Calculated properties

Task: estimate the PBEsol+U result for TiSiO4 (Cmmm).
Answer: calculated minimum direct band gap 1.448 eV

Q: What does GGA-PBEsol give for Pt2Mg3 (P63/mmc)?
A: The mean density of states in a window of roughly ±0.2 eV centred on EF is 0.411 states/eV per atom.

Q: What does HSE06@PBE give for rock-salt TlBr (Fm-3m) (+2.4% uniaxial strain along [001], other dimensions held)?
A: The calculated minimum direct band gap is 2.603 eV.
Measurements on unstrained TlBr (Pm-3m) find a smallest direct gap of 3.05 eV (optical).

Task: estimate the GGA-PBE result for HfTiO4 (P-4m2).
Answer: formation energy from the elements -3.18 eV/atom
Measurements on HfTiO4 (orthorhombic alpha-PbO2 type, disordered, Pbcn) find a formation enthalpy of -2034 kJ/mol (powder, 298 K, oxide-melt solution calorimetry with tabulated oxide enthalpies).